At the BEEF-vdW level, tetragonal Pt1 S1 in #131 (uniaxial strain ε = -1.5% along [100]) shows a theoretical E_g (direct) of 0.240 eV. When Pt1 S1 (tetragonal, B17, P42/mmc) is measured, the band gap is 0.64 eV (polycrystal, thermal gap, p-type).
At the GFN1-xTB (tight binding) level, cubic Be4 O1 Se3 in #215 (uniaxial strain ε = -2% along [110]) shows a volume of 14.6 A^3/atom.
At the HSE12 level, Zr3SeTe5 in P3m1 shows a density of states within about 0.2 eV of the Fermi energy of 0.098 states/eV per atom.
At the DFT-PBEsol level, tetragonal B1 Ba1 Ge2 Ru2 in #123 shows a volume of 17.7 A^3/atom.
According to rev-vdW-DF2, AlB2N3 in Cm has a theoretical bandgap of 2.74 eV.
At the r2SCAN+rVV10 level, tetragonal Fe1 Nb2 in #140 shows a volume of 15.4 A^3/atom.
At the DFT-PBEsol level, tetragonal Br1 Cl3 F4 Rb2 Sc2 in #107 shows an average high-frequency dielectric constant of 2.818, a mean long-wavelength refractive index of 1.679 and an optical birefringence (extraordinary minus ordinary) of 0.160.
According to DFT-r2SCAN, V2Al3 in C2/m has a lowest optical-branch frequency at the BZ center (negative for an imaginary mode) of 200.5 cm-1.
According to PET-OMat-S (machine-learned potential), orthorhombic Cr1 Si2 in #70 ((001) biaxial strain, ε = +2%) (remark: without LO-TO splitting) has a highest phonon wavenumber at q = 0 (without LO–TO splitting) of 493 cm-1. In experiments on Cr1 Si2 (P6222), the highest zone-centre phonon is 456 cm⁻¹ (the highest Raman-active mode, at 295 K, by Raman spectroscopy, on a single crystal).
At the DFT-HSE06 level, Rb2HfCl2I4 in C2/m (-0.5% uniaxial strain along [100]) shows a volume of 40.5 A^3/atom.
According to DFT-r2SCAN, Sc3IrGa5 in P-62m has an electrical resistivity at 300 K of 26.8 μΩ·cm.
According to DFT-r2SCAN, hexagonal C2 Ga1 P1 Ti4 in #187 has a volume of 13.1 A^3/atom.
According to PBEsol+DMFT, MnCo2Ge in Fm-3m (at 7.5 GPa) has a largest lasting magnetic moment of any d shell in the paramagnetic regime of 3.337 μ_B and a maximum equal-time d-shell moment of 3.528 μ_B.
At the optB88-vdW level, orthorhombic ordered Sn0.125Ge0.25Si0.625 in #25 shows a volume of 23.6 A^3/atom.
At the DFT (LDA) level, hexagonal Al1 Mg2 Pt1 in #194 shows an E_form of -0.73 eV per atom.
At the DFT-r2SCAN level, tetragonal Mo2 Nb2 Rh1 Ta1 in #107 (pressurized to 4 GPa) shows a lowest optical-branch frequency at the BZ center (negative for an imaginary mode) of 73.39 cm-1.
At the DFT-HSE06 level, tetragonal Ag1 Zn1 Zr1 in #129 shows an E_form of -0.12 eV per atom.
At the DFT-HSE06 level, Ga7AlN5As3 in P3m1 (-4.5% biaxial strain in the (0001) plane) shows a density of states within about 0.4 eV of the Fermi energy of 0.061 states/eV per atom, an E(ε) − E(0) of 54.98 meV atom⁻¹ and an average in-plane normal stress (+ tensile, − compressive) of -14.04 GPa.
At the optPBE-vdW level, Y3PdIn2Al3 in P-62m shows a volume of 22.3 A^3/atom.
According to LC-ωPBE, zincblende CdTe (under biaxial strain of +2% in the (111) plane, other dimensions fixed) has a theoretical E_g (direct) of 5.802 eV. In the lab, unstrained CdTe (F-43m) shows a band gap of 1.5 eV (bulk).
According to BEEF-vdW, tetragonal Al1 Nb3 W2 in #123 has a density of states within about 0.2 eV of the Fermi energy of 0.606 states/eV per atom.
At the DFT-PBEsol level, cubic Se3 W1 in #221 ((001) biaxial strain, ε = +0.8%) (remark: doubtful: the k-mesh, or the interpolation on it, may be too coarse; without LO-TO splitting) shows a highest phonon wavenumber at q = 0 (without LO–TO splitting) of 249 cm-1.
According to DFT-PBEsol, tetragonal Ag2 Rh5 in #139 (uniaxial strain ε = +3% along [001]) has a volume of 14.5 A^3/atom.
According to DFT-HSE06, rhombohedral As2 Ga7 P3 Sb2 in #160 (sheared by +1.2% between the [11-20] and [0001] axes) has a theoretical bandgap of 0.31 eV.